TaTiZn4 [Pmmm, no. 47] by r2SCAN -> volume 15 Å3/atom
MgGeP2O8 [C2/m, no. 12], +2% uniaxial strain along [001] by r2SCAN -> volume 11 Å3/atom
HfNCl [R-3m, no. 166] by r2SCAN -> volume 18 Å3/atom
YScGa [P4/nmm] by mBEEF -> volume 24 Å3/atom
GeSSe [Cc, no. 9] by PET-MAD-S 1.6 (machine-learned potential) -> volume 26 Å3/atom
3R-CuInO2, -1.5% uniaxial strain along [11-20] by r2SCAN -> volume 14 Å3/atom; vs experimental value: unstrained CuInO2 (R-3m): volume = 13.60 Å³/atom (diffraction)
ScLiZnAl [F-43m, no. 216] by LDA -> volume 15 Å3/atom
Na2PbCdCl6 [R3, no. 146] by PBEsol+D3 -> volume 25 Å3/atom
NbRuSi [P-6m2, no. 187], +3% biaxial strain in the (10-10) plane by r2SCAN+rVV10 -> volume 15 Å3/atom
SnSi3O8 [P2/m] by PET-OMAD-S (machine-learned potential) -> volume 9 Å3/atom
SnTe [P3m1] by r2SCAN+rVV10 -> volume 36 Å3/atom; vs experimental value: SnTe (Fm-3m): volume = 31.11 Å³/atom (diffraction)
CsRbNa2Ti2O6 [Amm2, no. 38], +1.2% uniaxial strain along [100] by PBEsol -> volume 15 Å3/atom